{"formula": "Hf₂ZrS₃Se₃", "sg": "P3m1, no. 156", "xc": "HSE06+D3(BJ)", "computed smallest direct gap [eV]": 1.892, "hole mass (harmonic mean over directions) [m_e]": 0.524}
{"formula": "BaB₂SiSe₆", "sg": "P1, no. 1", "xc": "HLE17", "computed smallest direct gap [eV]": 3.123}
{"formula": "AlRu₂Nb", "sg": "Fm3̄m, no. 225", "case": "+0.5% uniaxial strain along [111]", "xc": "HSE06", "remark": "doubtful", "computed smallest direct gap [eV]": 0.555}
{"formula": "ZnN6", "sg": "P21/c", "xc": "r2SCAN+rVV10", "computed smallest direct gap [eV]": 4.276}
{"formula": "PbGe₂Si₃N₈", "sg": "R3̄m, no. 166", "xc": "HSE06", "computed smallest direct gap [eV]": 2.192}
{"formula": "Zn₂GeSiSbP₃", "sg": "P1, no. 1", "case": "on the lattice of Zn2SnSiSbP3", "xc": "HSE06", "computed smallest direct gap [eV]": 1.483}
{"formula": "BiCdSrK₂Sb", "sg": "I2₁2₁2₁, no. 24", "case": "on the lattice of K2CaCdBiSb", "xc": "HSE06", "computed smallest direct gap [eV]": 0.964}
{"formula": "α-Si3N4", "sg": "P31c", "xc": "CAM-B3LYP", "computed smallest direct gap [eV]": 9.571, "measured": "optical gap = 5.6 eV (powder, diffuse reflectance edge)"}
{"formula": "Nb₂LuLaO₈", "sg": "I4̄, no. 82", "xc": "DD-RSH-CAM", "computed smallest direct gap [eV]": 6.977}
{"formula": "K₂S₂O₅", "sg": "P2₁/m, no. 11", "case": "-2.25% biaxial strain in the (001) plane", "xc": "SCAN0", "computed smallest direct gap [eV]": 5.973}
{"formula": "Sb₂SO₆", "sg": "C2/c, no. 15", "case": "-0.75% biaxial strain in the (010) plane", "xc": "BLYP", "computed smallest direct gap [eV]": 3.444}
{"formula": "PbCa₄O₅", "sg": "I4, no. 79", "case": "on the lattice of Sr4PbO5", "xc": "LDA", "computed smallest direct gap [eV]": 2.947}
{"formula": "In2O3", "sg": "P63/mmc", "case": "at 2 GPa", "xc": "mBEEF", "computed smallest direct gap [eV]": 1.774, "measured": "In2O3 (Ia-3) at ambient pressure: band gap = 2.6 eV"}
{"formula": "2H-WSe2", "sg": "P63/mmc", "case": "+1% uniaxial strain along [11-20], other dimensions held", "xc": "HSEsol", "computed smallest direct gap [eV]": 1.855, "measured": "unstrained WSe2 (2H, P63/mmc): smallest direct gap = 1.73 eV"}
{"formula": "ZnAuCuSiSe₄", "sg": "I4̄, no. 82", "xc": "r²SCAN", "computed smallest direct gap [eV]": 0.728}
{"formula": "α-PbO₂", "case": "-1% uniaxial strain along [100]", "xc": "HSE06", "computed smallest direct gap [eV]": 0.353, "energy relative to the unstrained cell [meV/atom]": 0.406, "uniaxial stress, positive in tension [GPa]": -0.983}
{"formula": "GaInAg₂Te₄", "sg": "I4̄2m, no. 121", "xc": "r²SCAN", "computed smallest direct gap [eV]": 0.186, "measured": "AgGa0.5In0.5Te2 (alloy, I-42d): band gap = 1.16 eV (film, 295 K, optical absorption edge)"}
{"formula": "trigonal Mg₃Sb₂", "xc": "HSE06", "computed smallest direct gap [eV]": 1.731}
{"formula": "AlGaSb₂", "sg": "P3m1, no. 156", "case": "+2% uniaxial strain along [0001]", "xc": "M08-HX", "computed smallest direct gap [eV]": 3.239}
{"formula": "ZnAgKS₂", "sg": "P2/c, no. 13", "xc": "HSE06", "computed smallest direct gap [eV]": 2.689}
{"formula": "CuScOTe", "sg": "P4/nmm, no. 129", "xc": "HSE06", "computed smallest direct gap [eV]": 1.958}
{"formula": "AgBi₄LaS₈", "sg": "R3m, no. 160", "xc": "r²SCAN", "computed smallest direct gap [eV]": 1.940}
{"formula": "ZnCN2", "sg": "I-42d", "xc": "r2SCANh", "computed smallest direct gap [eV]": 5.075}
{"formula": "Al₂CuSbSe₂", "sg": "I4̄m2, no. 119", "xc": "HSE06", "computed smallest direct gap [eV]": 1.132}